Calculated properties

With PET-OMat-S (machine-learned potential), we obtain for AgCuTlInS₄ (space group I4̄) a C44 of 26.63 GPa, a ν_VRH of 0.347, a longitudinal wave speed c_L in a polycrystal of 3.834 km s⁻¹, a S-wave velocity of the polycrystalline material of 1.858 km s⁻¹ and a θ_D from elastic constants of 215.5 K.
With CHGNet 0.3.0 (machine-learned potential), we obtain for Ru₂Si (space group Fm3̄m) (at 4 GPa) a volume of 15.0 Å³/atom.
Calculations on ZrTa₃Nb₄ (space group P4/mmm) with HISS yield a volume of 18.6 Å³/atom.
Calculations on CuF3 (space group R-3c) (+2.4% biaxial strain in the (10-10) plane) with WC yield a volume of 11.2 Å³/atom.
Calculations on Ga₅P₄Sb (space group Cm) with GFN1-xTB (tight binding) yield a wavenumber of the lowest-lying optical phonon at the Brillouin zone centre (negative if imaginary) of 43.33 1/cm.
Calculations on SrZnSi (space group P6₃/mmc) with r²SCAN yield a formation energy per atom of -0.52 eV per atom.
With RPA@r2SCAN, we obtain for InBrI₂ (space group Cm) a formation energy per atom of -0.83 eV per atom.
Calculations on WV (space group Pm-3m) with LDA yield an electronic DOS in a window of about ±0.2 eV centered on the Fermi energy of 0.725 states/eV per atom and a mean magnitude of the group velocity on the Fermi surface of 6.376 10⁵ m/s.
Calculations on La₂CuAl₃ (space group P3m1) with PBEsol yield a ρλ along the c-axis of 32.29 10⁻¹⁶ Ω m², a ν_VRH of 0.254, a longitudinal wave speed c_L in a polycrystal of 4.564 km s⁻¹, a S-wave velocity of the polycrystalline material of 2.622 km s⁻¹ and a θ_D from elastic constants of 305.4 K.
With r²SCAN, we obtain for Zr₅Mo (space group C2/m) (+2.4% biaxial strain in the (001) plane) a volume of 22.4 Å³/atom.
Calculations on La₂NbAsO₈ (space group I4̄m2) with AM05 yield an electron effective mass m* of 0.99 m_0.
As measured, Cs2PtI6 (Fm-3m) has a highest zone-centre phonon of 180 cm⁻¹ (powder, far-infrared ATR-FTIR). Calculations on Cs2PtI6 (space group Fm-3m) with r²SCAN (remark: without LO-TO splitting) yield a highest Γ-point phonon frequency of 174 1/cm.
Calculations on Pt₃SiGe (space group Cmcm) with r²SCAN yield an average distance between Si and its 7 nearest neighbours of 2.495 Å.
With HSE06, we obtain for InGa3Sb3As (space group Pm) a hole effective mass m_h* harmonically averaged over directions of 0.096 m_0 and a mixing enthalpy with respect to Pm InGa₃Sb₄ and Pm InGa₃As₄ of -2.934 meV/atom.
With MACE-MPA-0 (machine-learned potential), we obtain for Pd₂CdZn₆ (space group P6̄2m) a G_Hill of 17.64 GPa, a VRH-averaged elastic modulus E of 49.59 GPa, a C11 of 129.2 GPa, a C12 of 96.58 GPa, a C13 of 56.41 GPa and a C33 of 120.7 GPa.
With PBEsol, we obtain for MnCo2AgN (space group P4/mmm) an electronic DOS in a window of about ±0.2 eV centered on the Fermi energy of 0.956 states/eV per atom, a spin polarisation near the Fermi level of -18.48 %, a G_Hill of 81.57 GPa, a VRH-averaged elastic modulus E of 213.7 GPa, a C11 of 336.1 GPa and a C12 of 167.6 GPa.
With PET-MAD-S 1.6+D3(BJ) (machine-learned potential), we obtain for Ba4Ge3O10 (space group I4/mmm) (+0.75% uniaxial strain along [110]) (remark: without LO-TO splitting) a highest Γ-point phonon frequency of 621 1/cm.
With PBEsol, we obtain for Cu₂CdTiS₂Se₂ (space group Fmm2) an electron effective mass m* of 0.81 m_0.
With LDA, we obtain for KCuS (space group Cmcm) (remark: without LO-TO splitting) a highest Γ-point phonon frequency of 442 1/cm.
With vdW-DF2, we obtain for Na₂LaBiTe₄ (space group P2/m) (remark: doubtful) an electron effective mass m* of 0.24 m_0.
With r²SCAN, we obtain for CdZn₄O₅ (space group R3m) (+2% biaxial strain in the (0001) plane) a computed minimum vertical band gap of 0.636 eV.
With r²SCAN, we obtain for Al₄As₃Bi (space group Amm2) (remark: without LO-TO splitting) a highest Γ-point phonon frequency of 373 1/cm.
With PBEsol, we obtain for Si₅C₄Ge (space group I4̄) a wavenumber of the lowest-lying optical phonon at the Brillouin zone centre (negative if imaginary) of 217.9 1/cm, a directionally averaged lattice thermal conductivity κ_L at 300 K of 95.30 W/(m K), a lattice thermal conductivity κ_⊥ (normal to c) at 300 K of 94.19 W/(m K), a lattice thermal conductivity parallel to c (300 K) of 97.50 W/(m K) and an isotropic average of the lattice thermal conductivity tensor at 300 K in the absence of isotopic disorder of 109.3 W/(m K).
With rVV10, we obtain for PtNO₂F₆ (space group Cmmm) (at 6 GPa) an electronic DOS in a window of about ±0.2 eV centered on the Fermi energy of 0.619 states/eV per atom, a spin polarisation near the Fermi level of -68.81 % and a highest spin moment of any atom of 0.389 μ_B.
With N12, we obtain for Y₂CoGa₃ (space group Cm) an electronic DOS in a window of about ±0.2 eV centered on the Fermi energy of 0.726 states/eV per atom.
With LDA, we obtain for NbWC (space group P3m1) a formation energy per atom of -0.34 eV per atom.
In experiments on unstrained CeCoGe3 (I4mm), the volume is 18.34 Å³/atom (diffraction). With HSE06, we obtain for CeCoGe₃ (space group I4mm) (+0.5% uniaxial strain along [100]) a volume of 17.4 Å³/atom.
Calculations on Pb4Se2STe (space group Pm) with r²SCAN (remark: doubtful: it relaxed to a cell whose proportions differ from the given one's by over 8%; without LO-TO splitting) yield a highest Γ-point phonon frequency of 198 1/cm.
Calculations on WRu₂Li (space group Fm3̄m) with PBEsol+DMFT yield a computed band gap of 0.00 eV.
With MACE-MPA-0 (machine-learned potential), we obtain for Ag3Cd2BiO6 (space group C2/m) (-2% biaxial strain in the (010) plane) (remark: without LO-TO splitting) a highest Γ-point phonon frequency of 536 1/cm.
Calculations on Pd₂In₃ (space group P3̄m1) (-2.4% biaxial strain in the (0001) plane, other dimensions held) with TM (remark: doubtful: the k-mesh, or the interpolation on it, may be too coarse) yield a strain energy per atom of 20.18 meV/atom and a mean in-plane stress σ_∥ (positive = tensile) of -7.239 GPa.
Calculations on Ta3NbCo4Ge4 (space group P-43m) (+1% uniaxial strain along [110]) with PBEsol yield a wavenumber of the lowest-lying optical phonon at the Brillouin zone centre (negative if imaginary) of 119.5 1/cm.